crystal	symmetry	case	theory	remark	result	measured
Sr2Ca2Mg (100)	I4/mmm	8.3 Å thick	DFT (PBEsol)	-	mean distance to the nearest neighbour 3.664 Å; distance between the film's outermost nuclei 7.091 Å; shortest distance between two atoms 3.569 Å	-
LaNbMnGe2 (100)	I-4m2	4.0 Å thick	hybrid DFT (HSE06)	-	largest spin moment on one atom 3.645 μB	-
HfCrSi	Pnma	Ta_Hf defect, site fraction 1/8	DFT (PBEsol)	-	substitution energy 0.5 eV	-
BiInMn2O6	R3	-	DFT (PBEsol)	-	largest spin moment on one atom 3.652 μB	-
Ca2Ag	I4/mcm	-	DFT (LDA)	-	theoretical band gap 0.0 eV	-
RbCdBiCl6	P312	-	PET-OMAD-S (machine-learned potential)	-	formation energy -1.3 eV/atom	-
AlSiP3 (001)	Pnma	12.1 Å thick	revTPSS	doubtful: it includes the strain energy of another functional's geometry	surface energy 0.7 J/m2	-
HfZr2TiS8	P2	ultrathin sheet, layer count 2	mBEEF	-	ionization energy 6.9 eV	-
RuIr2NiAl4	P4mm	(110) surface, 10.5 Å film	DFT (r2SCAN)	-	density of states within about 0.2 eV of the Fermi level 0.380 states/eV per atom	-
RuCo2GeSi2	P4mm	-	PET-OMat-S (machine-learned potential)	-	volume 12 Å³/atom	-
UPO4Cl	Cmcm	-	PBEsol+SOC	doubtful: differences from other cells or methods may come from unequal k-meshes, smearings or other settings	net magnetic moment 0.2 μB/atom	-
Sc3Cu4Si2	P-62m	neutral V_Si defect, cell size N_atoms = 27	hybrid DFT (HSE06)	-	density of states within about 0.4 eV of the Fermi level 0.397 states/eV per atom	-
Fe8N	I4/mmm	(101) surface, 8.3 Å film	DFT (PBEsol)	-	net magnetic moment 2.1 μB/atom	-
IrPd2Ge4	P-1	-	DFT (PBEsol)	-	density of states within about 0.4 eV of the Fermi level 0.335 states/eV per atom	-
IrAg2Zn8 (001)	Immm	11.4 Å thick	DFT (PBEsol)	-	surface energy 1.1 J/m2	-
AgAlTe2	Pmn2_1	-	DFT (r2SCAN)	-	lattice constant a 4.426 Å; lattice constant b 8.910 Å; lattice constant c 6.287 Å; density 5.224 g/cm³; mean distance to the nearest neighbour 2.614 Å; mean distance from Al to its 4 nearest neighbours 2.668 Å	-
δ-GaSe	P6_3mc	-	HSE06+D3(BJ)	-	theoretical widest gap near the Fermi level 1.696 eV; theoretical gap between filled and empty levels 1.696 eV	GaSe (P63mc): band gap 2.3 eV (film, 3 layers, 77 K, scanning tunnelling spectroscopy)
Ba2SnBi2 (100)	Cmc2_1	9.4 Å thick	hybrid DFT (HSE06)	-	surface energy 0.5 J/m2	-
Sr3Ag2Zn2P4	P-3m1	As substituting for P (3-fold site), 1 in 12	vdW-DF2	-	density of states within about 0.4 eV of the Fermi level 0.091 states/eV per atom	-
Na2Nb2Se3S (11-20)	P3m1	8.7 Å thick	DFT (PBEsol)	-	theoretical smallest direct gap 0.718 eV	-
VRh3	Pm-3m	Sb substituting for Rh, 1 in 24	PET-MAD-S 1.6 (machine-learned potential)	-	substitution energy 0.6 eV	-
Rb2PBr5 (100)	I4mm	11.6 Å thick	DFT (r2SCAN)	-	theoretical band gap 2.6 eV	-
Ta2MoS5Se	Cm	-	HSE06+D3(BJ)	-	theoretical band gap 0.0 eV	-
WFeIr6	P4/mmm	Au_Ir defect (site 2 of 2), site fraction 1/24	hybrid DFT (HSE06)	-	density of states within about 0.4 eV of the Fermi level 0.360 states/eV per atom; net spin moment of the cell 0.000 μB; largest spin moment on one atom 3.749 μB	-
TiPtNi3Al5	P1	-	DFT (PBEsol)	-	density of states within about 0.4 eV of the Fermi level 0.489 states/eV per atom	-
Ba4SbTe2Cl (100)	I4/mmm	13.7 Å thick	DFT (r2SCAN)	-	surface energy 0.3 J/m2	-
Ga4BP4Sb	R3m	(11-20) surface, 5.7 Å film	MACE-MPA-0 (machine-learned potential)	-	surface energy 0.4 J/m2	-
Ca2InBiN	P4/mmm	neutral Ca-on-In antisite, 30-atom cell, from the pure elements	DFT (r2SCAN)	-	formation energy -2.2 eV	-
BaIn2Ir4Sn4	I-42m	(001) surface, 9.6 Å film	optPBE-vdW	doubtful: it includes the strain energy of another functional's geometry	surface energy 1.2 J/m2	-
Rb2YScS4	-	slab cut parallel to the (11-20) plane, t ≈ 8 Å, outermost Rb atoms replaced with Cs	DFT (PBEsol)	-	mean distance to the nearest neighbour 2.708 Å; height between the outermost atoms 7.129 Å; distance from a replaced site to the nearest atom of the rest of the film 3.406 Å	-
Nb2Sn2Te5SSe2	Cm	-	r2SCAN+D3(BJ)	-	formation energy -0.4 eV/atom	-
CaYPt4In2 (11-20)	P-6m2	11.3 Å thick	DFT (PBEsol)	doubtful	density of states within about 0.2 eV of the Fermi level 0.392 states/eV per atom	-